Computed values

We ran SCAN on Ge3 Mo2 Si1 in Amm2, orthorhombic (remark: doubtful: it includes the strain energy of another functional's geometry) and found that its E_form is -0.3 eV per atom. When As1 Bi1 Ge2 P2 Sn2 Zn2 in P1, triclinic (1 + 1 superlattice) is calculated with PET-MAD-S 1.6 (machine-learned potential), the E_form is 0.0 eV per atom. We ran PBEsol on Hf1 Mo1 N2 V2 in Imm2, orthorhombic and found that its E_form is -0.9 eV per atom. When Hf1 In1 Mg1 Zr1 in Pmma, orthorhombic (1 + 1 superlattice) is calculated with r2SCAN, the E_form is -0.2 eV per atom. We ran MACE-MPA-0 (machine-learned potential) on Fe1 Ni2 in P3̄m1, trigonal and found that its E_form is 0.0 eV per atom. We ran vdW-DF3-opt1 on A15 W₃Si in Pm3̄n, cubic and found that its E_form is 0.0 eV per atom. When Sc2 Se1 Te1 in R3m, rhombohedral is calculated with PBEsol, the E_form is -1.5 eV per atom. We ran HSE06 on Zn2SiGeP2Sb2 in P1 (2 + 2 superlattice) and found that its E_form is -0.1 eV per atom. We ran r2SCAN on Mo1 Pd4 Pt4 W1 in P2₁/m, monoclinic (2 + 2 superlattice) and found that its E_form is -0.2 eV per atom. We ran PBEsol on Se4 V1 Zn2 in I4̄, tetragonal and found that its E_form is -0.5 eV per atom. We ran BLYP on Ir3 Ni3 Zr2 in Pmmm, orthorhombic (remark: doubtful: it includes the strain energy of another functional's geometry) and found that its E_form is -0.6 eV per atom. We ran r2SCAN on Ta3Al in Cmcm and found that its E_form is -0.2 eV per atom. Measurements on Ta3Al (phase not stated) find a formation enthalpy of -37.2 kJ/mol (298 K, Knudsen effusion mass spectrometry). We ran PBEsol on lautite (CuAsS) and found that its E_form is -0.2 eV per atom. Measurements on CuAsS (Pnma) find a formation enthalpy of -64.3 kJ/mol (at 298 K, by electromotive force measurements). When Mo1 Ni4 V1 in Pmmm, orthorhombic (1 + 1 superlattice) is calculated with HSE06, the E_form is 0.0 eV per atom. We ran PBEsol on Cu1 Dy1 O1 Te1 in P4/nmm, tetragonal and found that its E_form is -1.8 eV per atom. We ran PET-OMat-S (machine-learned potential) on C2 In2 Mn1 Mo3 in P3m1, trigonal and found that its E_form is 0.0 eV per atom. When Cr2 Ir1 Nb4 Rh1 in P4/mmm, tetragonal (2 + 2 superlattice) is calculated with PBEsol, the E_form is -0.2 eV per atom. When Ag1 Au1 Co2 Cu2 Sn2 in Pmmm, orthorhombic (2 + 2 superlattice) is calculated with SevenNet-0 (machine-learned potential) (remark: doubtful: it relaxed to a cell whose proportions differ from the given one's by over 8%), the E_form is 0.1 eV per atom. We ran HSE06 on Ag1 Cu1 P2 Rb4 in Amm2, orthorhombic (2 + 2 superlattice) and found that its E_form is -0.3 eV per atom. We ran RPA@r²SCAN on Ba2 Fe1 O6 Ru1 in Fm3̄m, cubic and found that its E_form is -2.1 eV per atom. When Ge1 O4 Zr1 in Cmmm, orthorhombic is calculated with r2SCAN, the E_form is -2.7 eV per atom. When Co3 Ge4 Ru1 Y2 in P4̄m2, tetragonal is calculated with r2SCAN, the E_form is -0.6 eV per atom. We ran PBEsol on Ge1 Ru2 Si1 Zr1 in Pmmn, orthorhombic (2 + 2 superlattice) and found that its E_form is -0.6 eV per atom. We ran vdW-DF2 on Al1 Cd2 Hf1 Pd4 in P4/nmm, tetragonal (2 + 2 superlattice) (remark: doubtful: it includes the strain energy of another functional's geometry) and found that its E_form is -0.5 eV per atom.